First-principles data

formula, space group, experimental value, method, volume [Å³/atom]
ThBe13, #226, volume 10.03 Å³/atom (diffraction), r2SCAN meta-GGA, 9.9
LaCu3As2, #164, -, r2SCAN meta-GGA, 17.4
La3BiO6, #148, -, HSEsol, 17.6
CsAgHfTe2Se, #11, -, r²SCAN+rVV10, 31.2
CrTa16Mo7O48, #2, -, r²SCAN+U, 12.4
Fe3GaB4, Pmmm, -, r2SCAN meta-GGA, 8.6
RhBO3, #167, -, HSE06 hybrid DFT, 8.9
ZnFe2(SeO4)4, #2, -, r²SCAN+U, 16.6
cubic ZnO2, -, -, r2SCAN meta-GGA, 9.6
FeGaCrO4, P4122, -, r²SCAN+U, 10.4
KNi2B2, #63, -, r2SCAN meta-GGA, 16.5
HfTiPbN, #187, -, r2SCAN meta-GGA, 16.3
HfNiAs, P63/mmc, -, r2SCAN meta-GGA, 16.1
Cu2InAlS4, #82, -, r²SCANh, 19.8
CsPt4Ge4, I4/m, -, r2SCAN meta-GGA, 20.6
ordered Rb0.5K0.5Sn, #142, -, r²SCAN+rVV10, 39.3